First-principles data

| formula | symmetry | case | theory | remark | result | experimental value |
|---|---|---|---|---|---|---|
| Ni | Fm-3m | - | optB88-vdW | - | G_iso 92.0 GPa; Young's modulus (isotropic average) 240 GPa; aggregate Poisson's ratio 0.302; second-order elastic constant C11 281 GPa; second-order elastic constant C12 163 GPa; second-order elastic constant C13 163 GPa | shear modulus = 76 GPa (fcc), Young's modulus = 210 GPa (298 K), Poisson's ratio = 0.31 (fcc), C11 = 250.8 GPa (fcc, single crystal, 300 K), C12 = 151 GPa |
| diamond cubic elemental tin | - | - | PBE+D3 | - | second-order elastic constant C33 58.9 GPa; second-order elastic constant C44 27.6 GPa; second-order elastic constant C66 27.6 GPa | C44 = 36.2 GPa (gray tin, 300 K) |
| Tm2CdS4 thiospinel | - | - | r2SCANh | - | average volume per atom 24 Å³ per atom | - |
| Heusler Co2TiSn | - | - | PBE+D3 | - | local spin moment on Co 1.04 Bohr magnetons; local spin moment on Ti 0.01 Bohr magnetons | ordered moment = 1.03 μB (for Co, Moment per Co) |
| gadolinium calcium oxoborate | Cm | - | PBE0 | - | static k value 10 | static permittivity = 9.4 (along a, capacitance at 100 kHz) |
| C1b MnNiSb | - | - | PBE+D3 | - | formation energy per atom -0.2 eV/atom | - |
| alpha-dibismuth trimolybdenum dodecaoxide | - | at the r²SCAN equilibrium geometry | r2SCANh | - | calculated minimum direct energy gap 3.61 eV | band gap = 2.88 eV |
| strontianite (SrCO3) | Pnma | - | r2SCAN+D4 | - | second-order elastic constant C33 111 GPa; second-order elastic constant C44 39.9 GPa; second-order elastic constant C66 28.9 GPa | - |
| SmBiW2O9 | Pnma | - | r2SCAN+D4 | - | cell parameter a 32.336 angstrom; lattice parameter b 5.653 angstrom; c-axis lattice parameter 3.994 angstrom | a = 32.38, b = 5.664, c = 3.996 Å (293 K, diffraction, on the paper's own axes) |
| kieserite-type FeSO4·H2O | - | - | r2SCAN | - | atomisation energy per atom 4.30 eV/atom | - |
| CsBiGeS4 | P21/c | - | RPBE | - | cell parameter a 6.947 angstrom; lattice parameter b 7.576 angstrom; c-axis lattice parameter 20.187 angstrom; angle between the a and c axes 111.90 ° | - |
| LiNiPO4 | Pnma | - | optB86b-vdW | without LO-TO splitting | highest Γ-point phonon frequency 1076 cm⁻¹ | - |
| MnP-type palladium monogermanide | Pnma | - | revPBE+D3 | - | average volume per atom 16 Å³ per atom | volume = 15.75 Å³/atom (diffraction) |
| rock-salt sodium fluoride | Fm-3m | at the r²SCAN equilibrium geometry | LC-ωPBE | - | calculated E_g 14.4 eV | band gap = 11.6 eV (NaCl structure) |
| orthorhombic palladium disulfide | - | - | r2SCAN | - | cell parameter a 5.477 angstrom; lattice parameter b 5.566 angstrom; c-axis lattice parameter 7.895 angstrom | a = 5.46, b = 5.541, c = 7.531 Å (diffraction, on the paper's own axes) |
| Ti3SiC2 | P63/mmc | - | rev-vdW-DF2 | - | bulk modulus B 189 GPa | bulk modulus = 206 GPa (MAX phase) |
| orthorhombic antimony(III) selenide | Pnma | r2SCAN+rVV10 optimized structure | r2SCANh | - | calculated E_g 1.5 eV | band gap = 1.2 eV (300 K) |
| chalcopyrite AgGaS2 | I-42d | - | r2SCANh | - | θ_D 254 K | Debye temperature = 255 K (single crystal) |
| Fe2P-type dinickel phosphide | - | - | HSE06+D3 | - | formation energy per atom -0.7 eV/atom | formation enthalpy = -44 kcal/mol (298 K) |
| Eu2ZnGe2OS6 | P-421m | - | PBE0 | - | calculated minimum direct energy gap 2.74 eV | band gap = 2.35 eV (powder, diffuse reflectance) |
| pentaniobium trisilicide | I4/mcm | - | optB88-vdW | - | average volume per atom 16 Å³ per atom | volume = 15.91 Å³/atom (diffraction) |
| tetragonal Na3SbS4 | P-421c | - | HSEsol | - | highest zone-centre mode frequency (LO/TO splitting included) 415 cm⁻¹ | - |
| rock-salt lead(II) telluride | Fm-3m | r2SCAN+rVV10 optimized structure | LC-ωPBE | - | calculated minimum direct energy gap 4.80 eV | smallest direct gap = 0.32 eV (rocksalt, 300 K) |
| cubic potassium trifluorozincate | - | - | r2SCANh | - | static k value 8 | static permittivity = 8.6 (single crystal, infrared reflectivity at room temperature) |
| Bi2Hg3S2Cl8 | C2/m | - | BLYP | - | average volume per atom 31 Å³ per atom | volume = 26.40 Å³/atom (293 K, diffraction) |
| AlB2-type magnesium diboride | - | - | optB88-vdW | without LO-TO splitting | highest Γ-point phonon frequency 684 cm⁻¹ | - |
| Ta5Ge3 | I4/mcm | - | HSE06 | - | formation energy per atom -0.5 eV/atom | - |
| monoclinic gallia | - | at the r²SCAN equilibrium geometry | r2SCAN with spin-orbit coupling | - | calculated E_g 3.0 eV | band gap = 4.7 eV (approximate value) |
| CsLaP4O12 | P21 | at the r²SCAN equilibrium geometry | r2SCANh | - | calculated minimum direct energy gap 6.97 eV | - |
| vacancy-ordered double perovskite cesium hexabromotellurate | - | - | PBE | - | cell parameter a 11.325 angstrom | a = 10.919 Å (cubic) |
| triiron phosphide | I-4 | - | r2SCAN | - | local spin moment on Fe 2.66 Bohr magnetons | ordered moment = 1.25 μB (for Fe, neutron diffraction) |
| Heusler Fe2MnSi | - | - | r2SCAN+D3 | - | local spin moment on Fe 0.86 Bohr magnetons; local spin moment on Mn 2.73 Bohr magnetons | ordered moment = 2.3 μB (L2_1 full Heusler, for Mn, neutron diffraction) |